## hexagonal Sc2F3Cl3 in P-6m2
BLYP results
remark: doubtful: it includes the strain energy of another functional's geometry
E_f: -2.57 eV per atom

## tetragonal ordered Mg0.5Zn0.5Te in P-4m2
PBEsol results
lowest zone-centre optic mode frequency (negative when imaginary): 52.73 cm⁻¹
average electronic part of the relative permittivity: 7.162
polarization-averaged long-wavelength refractive index: 2.676

## tetragonal Fe2PdNi in P4/mmm
vdW-DF-C09 results
density of states N(E) averaged over approximately E_F ± 0.2 eV: 0.607 states/eV per atom
spin polarization P close to the Fermi level: -48.04 %
max. atomic spin moment m_s: 2.774 μB

## trigonal ordered Ge0.625Si0.375 in P3m1
PBEsol results
average volume per atom: 21.6 Å³ per atom

## rhombohedral ScTaC2 in R-3m, (0001) biaxial strain, ε = -0.8%
PET-OMAD-S (machine-learned potential) results
strain-induced change in total energy: 2.279 meV per atom
average in-plane stress (σ_xx + σ_yy)/2 (tensile > 0): -4.035 GPa

## trigonal InPN2 in P3m1
vdW-DF-C09 results
calculated band-gap energy: 0.00 eV

## monoclinic In4AlNAs4 in Cm
SevenNet-l3i5 (machine-learned potential) results
remark: without LO-TO splitting
top zone-centre optical mode: 413 cm⁻¹

## tetragonal RbCuAlN2 in P-4m2
PBE results
a: 3.684 Å
cell parameter along the c axis: 6.345 Å
density ρ: 3.935 g/cm^3
⟨d_NN⟩: 2.199 Å
shortest Cu–X distance (X in the first shell): 1.987 Å
maximum first-shell Cu–neighbour separation r_max: 1.987 Å

## orthorhombic IrCu2Al3 in Cmmm, (001) biaxial strain, ε = +1.2%
r2SCAN results
a: 4.249 Å
b-axis lattice constant: 12.71 Å
cell parameter along the c axis: 2.938 Å
density ρ: 8.381 g/cm^3
⟨d_NN⟩: 2.564 Å
shortest Al–X distance (X in the first shell): 2.558 Å

## Al3Se2S, sheet
PBEsol results
remark: doubtful
electron effective mass: 0.49 m_e

## rhombohedral CsTlH2 in R-3m
LDA results
remark: doubtful: it includes the strain energy of another functional's geometry
E_f: 0.04 eV per atom

## TiZr2Al in Fm-3m, on the lattice of HfZr2Al
PBE results
remark: doubtful
density of states N(E) averaged over approximately E_F ± 0.2 eV: 1.145 states/eV per atom
Fermi velocity averaged over the Fermi surface: 2.163 10⁵ m/s
max. atomic spin moment m_s: 1.228 μB

## cubic sodium iodide in Fm-3m, external pressure of 1 GPa
LDA results
average volume per atom: 29.3 Å³ per atom
lab value: NaI (Fm-3m) at ambient pressure: volume 33.90 Å³/atom (diffraction)

## hexagonal ordered Ba0.5Sr0.5PtO3 in P-6m2
optB88-vdW results
electron effective mass: 0.90 m_e

## bismite (bismuth(III) oxide), (010) biaxial strain, ε = -3%
r2SCAN results
average volume per atom: 16.2 Å³ per atom
lab value: unstrained Bi2O3 (P21/c): volume 16.47 Å³/atom (diffraction)

## trigonal LiBSe2 in P3m1, (0001) biaxial strain, ε = +1.5%
TASK results
calculated minimum direct band gap: 0.770 eV

## hexagonal Mg5Co9P7 in P-6, uniaxially strained by -2% along [0001]
SCAN results
calculated band-gap energy: 0.00 eV

## orthorhombic ordered In0.75Ga0.25Te0.875S0.125 in Amm2
PBE results
average volume per atom: 31.7 Å³ per atom

## InAl3As4 in Cm, -1% uniaxial strain along [001]
SevenNet-l3i5+D3(BJ) (machine-learned potential) results
strain-induced change in total energy: 0.565 meV per atom
uniaxial stress (tension positive): -0.750 GPa

## monoclinic AuIn3Sn4 in C2/m
MACE-MPA-0 (machine-learned potential) results
average volume per atom: 28.6 Å³ per atom

## tetragonal Pt8In2Sb in P4/mmm
PBE results
density ρ: 16.54 g/cm^3
⟨d_NN⟩: 2.790 Å
a: 4.049 Å
cell parameter along the c axis: 11.71 Å
average nearest-neighbor distance at the 8-coordinate Sb site: 2.706 Å

## gallium telluride, two-dimensional (2D) nanosheet, at the lattice parameters of GaSe
MACE-MPA-0 (machine-learned potential) results
remark: without LO-TO splitting
top zone-centre optical mode: 274 cm⁻¹

## tetragonal PbCaTiSnO6 in I-4
PBE results
remark: doubtful
m_h* (harmonic average over directions): 1.554 m_e

## tetragonal Fe3Co2 in I4/mmm, (001) biaxial strain, ε = +1.5%
MEAM (force field) results
average volume per atom: 11.8 Å³ per atom

## Ag3Cu2NiSn2 in Amm2, -1.5% biaxial strain in the (010) plane
optB88-vdW results
density of states N(E) averaged over approximately E_F ± 0.2 eV: 0.422 states/eV per atom
strain-induced change in total energy: 2.531 meV per atom
average in-plane stress (σ_xx + σ_yy)/2 (tensile > 0): -1.571 GPa

## orthorhombic Hf3NbO8 in Amm2, (001) biaxial strain, ε = +1.5%
WC results
remark: doubtful
density of states N(E) averaged over approximately E_F ± 0.4 eV: 0.308 states/eV per atom

## TiFe5Co6 in P2/m
EAM (force field) results
arithmetic mean of the Voigt and Reuss shear moduli: 68.39 GPa
Young's modulus (Voigt–Reuss–Hill average): 182.4 GPa
ν (Hill average): 0.334
longitudinal acoustic velocity (polycrystalline average): 5.841 km s⁻¹
speed of sound (shear waves, polycrystal): 2.917 km s⁻¹
Θ_D (elastic): 429.0 K

## hexagonal tungsten disulfide in P6_3/mmc
GW (G0W0@PBE) results
calculated band-gap energy: 1.39 eV
lab value: band gap 1.35 eV (indirect)

## CoPdFe in P-3m1
MACE-MPA-0 (machine-learned potential) results
average volume per atom: 13.0 Å³ per atom

## rhombohedral ScCdInO4 in R3m
MACE-MPA-0+D3(BJ) (machine-learned potential) results
bulk elastic modulus: 134 GPa

## cubic thorium hexaboride in Pm-3m, (001) biaxial strain, ε = -0.8%
r²SCAN+SOC results
average volume per atom: 9.8 Å³ per atom
lab value: unstrained ThB6 (Pm-3m): volume 9.80 Å³/atom (diffraction)

## tetragonal ordered Ba0.5Ca0.5HfO3 in P4/mmm
PBE results
remark: doubtful
m_h* (harmonic average over directions): 1.196 m_e